First-principles data

crystal  space group  system  method  remark  result  measured
(010) La6GeTe3S2 surface  No. 12  film 19.3 angstroms in thickness  DFT-LDA  doubtful: it includes the strain energy of another functional's geometry  E_surf 0.93 J/m^2  -
NiTa2O6  No. 136  -  GAM  -  highest spin magnetic moment among all atomic sites 1.551 μB  ordered moment = 1.6 μB (for Ni, 1.5 K, neutron powder diffraction)
TaPt2SSe5  Cm  -  HSE06+D3(BJ)  doubtful: it includes the strain energy of another functional's geometry  formation enthalpy -0.51 eV/atom  -
ordered MoS1.5Te0.5  No. 12  2D form, N = 2 layers  HSE06+D3  -  ionization potential 6.36 eV  -
stishovite (SiO2)  No. 136  rhenium-on-silicon substitution, 1 of 16 replaced  PBEsol+SOC  doubtful: the moment doesn't fit the electron count, so bands are partly filled on this k-mesh  total spin magnetic moment of the cell 0.752 μB; highest spin magnetic moment among all atomic sites 0.560 μB; max. abs. orbital moment on a single atom 0.028 μB  -
(100) NbRu5 surface  No. 65  film 7.6 angstroms in thickness  optB86b-vdW  -  work function 4.79 eV  -
TiPt4S4Se6  No. 156  neutral platinum-on-selenium antisite defect (site 3 of 6), 45-site supercell  vdW-DF-cx  -  DOS within ~0.4 eV of E_F 0.232 states/eV per atom  -
(010) SrCuBiSe3 surface  No. 11  film 8.2 angstroms in thickness  r²SCAN+SOC  doubtful: it includes the strain energy of another functional's geometry  E_surf 0.46 J/m^2  -
LiScSi2O6  C2/c  (001) surface, 7.5 Å film  HSE06 hybrid DFT  -  calculated band gap 4.18 eV  -
SrSnTeO6  No. 149  -  SCAN+rVV10  -  average electron effective mass 0.42 m_0  -
HfNb2TiO8  No. 6  neutral missing niobium atom (site 1 of 2), 24-site supercell  SOGGA  -  DOS within ~0.4 eV of E_F 0.677 states/eV per atom  -
TiNbMo2  No. 123  lead-on-molybdenum substitution, 1 of 16 replaced  r2SCAN meta-GGA  -  DOS within ~0.4 eV of E_F 1.021 states/eV per atom  -